First-principles data

| crystal | symmetry | case | measured | functional | remark | result |
|---|---|---|---|---|---|---|
| zinc gallate spinel | - | - | - | vdW-DF-C09 | - | formation enthalpy -2.01 eV per atom |
| TaCo2Ni | P4/mmm | - | - | r²SCAN+SOC | - | magnetic moment 0.22 μ_B/atom |
| RhHfAs | No. 216 | lattice fixed to that of TiRhAs | - | HSE06 | - | calculated bandgap energy 1.77 eV |
| In3Al2As3P2 | Cm | - | - | r2SCAN | - | average electron effective mass 0.10 m0 |
| TiRu3 | Pm-3m | - | - | HSE06 | without LO-TO splitting | highest phonon wavenumber at q = 0 (without LO–TO splitting) 235 cm⁻¹ |
| Cu2CdGeTe4 | I-42m | at 1.5 GPa | - | MACE-MPA-0+D3(BJ) (machine-learned potential) | - | V/N 27.6 Å3/atom |
| InS | R-3m | - | InS (Pnnm): highest zone-centre phonon 317.6 cm⁻¹ (single crystal, 300 K, Raman scattering) | r²SCAN+D3(BJ) | without LO-TO splitting | highest phonon wavenumber at q = 0 (without LO–TO splitting) 296 cm⁻¹ |
| SiP (silicon phosphide) | No. 166 | - | SiP (Cmc21): volume 20.64 Å³/atom (293 K, diffraction) | optPBE-vdW | - | V/N 21.3 Å3/atom |
| GeBi4Te7 | No. 164 | under biaxial strain of -1% in the (0001) plane | - | r²SCAN+rVV10 | without LO-TO splitting | highest phonon wavenumber at q = 0 (without LO–TO splitting) 156 cm⁻¹ |
| ordered Hf0.5Ti0.5O2 | No. 13 | - | - | TPSS | - | calculated smallest valence-to-conduction band gap at the same k-point 2.993 eV |
| Pt2TeS3 | P-3m1 | - | - | HSE06+D3(BJ) | doubtful: it relaxed to a cell whose proportions differ from the given one's by over 8% | V/N 19.0 Å3/atom |
| In2AlCo6Hf3 | No. 71 | - | - | PBEsol+DMFT | - | largest lasting magnetic moment of any d shell in the paramagnetic regime 0.445 Bohr magnetons; largest instantaneous d-electron local moment 1.447 Bohr magnetons; mass enhancement m*/m 1.880 |